{"formula": "scandia", "sg": "R3̄", "xc": "CHGNet 0.3.0 (machine-learned potential)", "V/N [Å^3/atom]": 12.6, "experimental value": "Sc2O3 (Ia-3): volume 11.96 Å³/atom (diffraction)"}